Computed values

InScN₂ in P4̄m2, #115, +2.4% strain applied along the [001] axis by PBEsol => atomic volume 15 Å³ per atom
Be8SeS7 in F-43m by PBEsol => atomic volume 15 Å³ per atom
GaSb by PET-MAD-S 1.6 (machine-learned potential) => atomic volume 29 Å³ per atom
rock-salt CaTe in Fm-3m, +1% biaxial strain in the (001) plane by r2SCAN => atomic volume 33 Å³ per atom; vs lab value: unstrained CaTe (Fm-3m): volume = 31.93 Å³/atom (diffraction)
hexagonal close-packed Mg by r2SCAN => atomic volume 23 Å³ per atom; vs lab value: volume = 23.24 Å³/atom (diffraction)
GeC in R-3m by PBEsol => atomic volume 12 Å³ per atom
TaNbC2 in P-6m2 by r2SCAN+SOC => atomic volume 13 Å³ per atom
Ag2H in P-3m1 by PBEsol => atomic volume 12 Å³ per atom
ScCl₃ in Pm3̄m, #221 by PBEsol => atomic volume 30 Å³ per atom; vs lab value: ScCl3 (R-3): volume = 26.11 Å³/atom (293 K, diffraction)
W₂Ta in I4/mmm, #139 by EAM (force field) => atomic volume 16 Å³ per atom
B2 AlIr in Pm-3m by LAK => atomic volume 14 Å³ per atom
AlBP2 in R3m, -0.5% biaxial strain in the (11-20) plane by PBE => atomic volume 16 Å³ per atom
carobbiite (KF) by PBEsol => atomic volume 19 Å³ per atom; vs lab value: volume = 19.11 Å³/atom (diffraction)
InAl2PAs2 in I-4m2 by LDA => atomic volume 23 Å³ per atom
zinc-blende AlAs in F-43m, +0.75% uniaxial strain along [111] by PBE => atomic volume 24 Å³ per atom; vs lab value: unstrained AlAs (F-43m): volume = 22.67 Å³/atom (diffraction)
TiHf₂C₂N in P3̄m1, #164 by PBE => atomic volume 12 Å³ per atom